{"formula": "Ge2 S1 Sn4 Te5", "sg": "P3m1, trigonal", "case": "V_Sn^{×} defect (site 2 of 4), 36-atom cell, from the pure elements", "xc": "r²SCAN", "formation energy [eV]": 0.69}
{"formula": "ordered InP0.8As0.2", "sg": "R-3m, rhombohedral", "xc": "GGA-PBEsol", "shear modulus (Hill average) [GPa]": 38.36, "Young's modulus (Hill average) [GPa]": 99.51, "elastic constant C11 [GPa]": 131.6, "elastic constant C12 [GPa]": 51.91, "elastic constant C13 [GPa]": 62.63, "elastic constant C33 [GPa]": 118.1}
{"formula": "Ba2Au4AgZn3", "sg": "C222", "case": "Li substituting for Zn (4-fold site), 1 in 9", "xc": "SOGGA", "density of states within about 0.4 eV of the Fermi level [states/eV per atom]": 0.403}
{"formula": "Cd4HgS3Te2", "sg": "Cm", "xc": "r²SCAN", "remark": "doubtful", "hole mass (harmonic mean over directions) [m_e]": 0.211}
{"formula": "Cd5 Se2 Te4 Zn1", "sg": "P3m1, trigonal", "case": "As_Te defect (site 2 of 4), 1 in 16", "xc": "r2SCAN0", "remark": "doubtful: a missing or small moment may come from starting with too little spin, or none", "theoretical widest gap near the Fermi level [eV]": 1.349, "net spin moment of the cell [μB]": 0.000, "largest spin moment on one atom [μB]": 0.000}
{"formula": "At1 Ba1 H2", "sg": "Cm, monoclinic", "xc": "DD-RSH-CAM", "theoretical widest gap near the Fermi level [eV]": 4.840, "theoretical gap between filled and empty levels [eV]": 4.840}
{"formula": "Gd2NCl3", "sg": "Pbcn", "xc": "r²SCAN", "largest spin moment on one atom [μB]": 6.762}
{"formula": "Sr2Cu3NiAs4", "sg": "P-4m2", "case": "neutral Ni-on-Cu antisite (4-fold site), 30-atom cell", "xc": "BEEF-vdW", "density of states within about 0.4 eV of the Fermi level [states/eV per atom]": 0.461}
{"formula": "Ag1 Mg2 Ni1(110) surface", "sg": "P4/mmm, tetragonal", "case": "6.5 Å film", "xc": "HSE", "theoretical band gap [eV]": 0.00}
{"formula": "B1 Hf4 In2 N1(10-10) surface", "sg": "P-3m1, trigonal", "case": "14.4 Å film", "xc": "GGA-PBEsol", "density of states within about 0.2 eV of the Fermi level [states/eV per atom]": 0.561}
{"formula": "CaMgRu2O6", "sg": "P312", "xc": "HSEsol", "remark": "not the ground state; doubtful", "volume [Å³/atom]": 11.8}
{"formula": "beta-platinum dioxide(100) surface", "case": "8.9 Å film", "xc": "SevenNet-l3i5 (machine-learned potential)", "surface energy [J/m2]": 1.31}
{"formula": "zinc metasilicate", "sg": "Pnma, orthorhombic", "xc": "MACE-MPA-0 (machine-learned potential)", "bulk modulus [GPa]": 233, "lab value": "ZnSiO3 (ilmenite): bulk modulus 216 GPa (K' assumed 4, static compression XRD)"}
{"formula": "Cu2ZnGaTe4", "sg": "I-42m", "xc": "HSE", "density of states within about 0.4 eV of the Fermi level [states/eV per atom]": 0.382}
{"formula": "Au1 H2 Li1(11-20) surface", "sg": "R-3m, rhombohedral", "case": "4.7 Å film", "xc": "HSE", "theoretical band gap [eV]": 2.44}
{"formula": "trimanganese silicide", "sg": "Fm-3m, cubic", "xc": "GGA-PBEsol", "remark": "doubtful", "density of states within about 0.4 eV of the Fermi level [states/eV per atom]": 0.957, "spin polarisation near the Fermi level [%]": 65.06, "largest spin moment on one atom [μB]": 2.200, "lab value": "ordered moment 0.19 μB (D0_3, for Mn, 4.2 K, B/D sites)"}
{"formula": "As2 Sb2 Te3", "sg": "Pm, monoclinic", "xc": "optB88-vdW", "density of states within about 0.4 eV of the Fermi level [states/eV per atom]": 0.175}
{"formula": "Fe3Pt", "sg": "R-3m", "xc": "OFR2", "density of states within about 0.4 eV of the Fermi level [states/eV per atom]": 0.675, "spin polarisation near the Fermi level [%]": -50.29, "largest spin moment on one atom [μB]": 2.818, "lab value": "Fe3Pt (Pm-3m): ordered moment 2.7 μB (for Fe)"}
{"formula": "Cd2 Hg2 S3 Te1", "sg": "Pm, monoclinic", "xc": "r²SCAN", "lattice constant a [Å]": 7.023, "lattice constant b [Å]": 4.289, "lattice constant c [Å]": 7.445}
{"formula": "As2 Cd1 Sr2(100) surface", "sg": "Cmc21, orthorhombic", "case": "4.4 Å film", "xc": "GGA-PBEsol", "electron affinity [eV]": 2.87}
{"formula": "Nb1 V4 W5(110) surface", "sg": "P4/mmm, tetragonal", "case": "6.5 Å film", "xc": "r²SCAN", "remark": "doubtful", "density of states within about 0.2 eV of the Fermi level [states/eV per atom]": 0.993}
{"formula": "CaFe2Si2", "sg": "I4/mmm", "case": "Ge substituting for Si, 1 in 10", "xc": "r²SCAN", "lattice constant a [Å]": 3.861, "lattice constant c [Å]": 10.55, "mean distance from the doped site to its 4 nearest neighbours [Å]": 2.433, "change in volume per atom [%]": 0.778}
{"formula": "Au5 Ti3(110) surface", "sg": "P4/mmm, tetragonal", "case": "12.0 Å film", "xc": "r²SCAN", "surface energy [J/m2]": 1.30}
{"formula": "Cu1 Y3 Zn2(101) surface", "sg": "P4/mmm, tetragonal", "case": "13.2 Å film", "xc": "WC", "remark": "doubtful: it includes the strain energy of another functional's geometry", "surface energy [J/m2]": 1.63}
{"formula": "Ag2 Au7 Cd1", "sg": "C2/m, monoclinic", "xc": "GGA-PBEsol", "formation energy [eV/atom]": -0.09}
{"formula": "La3Rh2In3", "sg": "C2/m", "case": "(010) surface, 9.6 Å film", "xc": "r²SCAN", "work function [eV]": 3.43}
{"formula": "Ta3TiC4", "case": "(11-20) film, about 8 Å thick ({110} on the underlying cubic axes)", "xc": "PBEsol+DMFT", "largest lasting moment of a d shell in the paramagnet [μB]": 0.107, "largest instantaneous moment of a d shell [μB]": 1.532, "mass enhancement of the quasiparticles": 1.031}
{"formula": "Al3 Co2 Pt1", "sg": "P2/m, monoclinic", "xc": "GGA-PBEsol", "bulk modulus [GPa]": 196}
{"formula": "Au1 Cu2 Ge1 Te4", "sg": "I-42m, tetragonal", "case": "S_Te defect, 1 in 16", "xc": "r²SCAN", "lattice constant a [Å]": 6.021, "lattice constant c [Å]": 11.85, "mean distance from the doped site to its 4 nearest neighbours [Å]": 2.348, "change in volume per atom [%]": -2.127}
{"formula": "Mg4 O5 Sr1", "sg": "C2/m, monoclinic", "xc": "DFT-LDA", "theoretical band gap [eV]": 3.31}
{"formula": "Fe3 Mo4", "sg": "Cmmm, orthorhombic", "xc": "HISS", "density of states within about 0.4 eV of the Fermi level [states/eV per atom]": 0.534, "spin polarisation near the Fermi level [%]": -2.03, "largest spin moment on one atom [μB]": 3.099}
{"formula": "Co1 Ni2(0001) surface", "sg": "P-3m1, trigonal", "case": "6.0 Å film", "xc": "PBEsol+SOC", "work function [eV]": 4.95}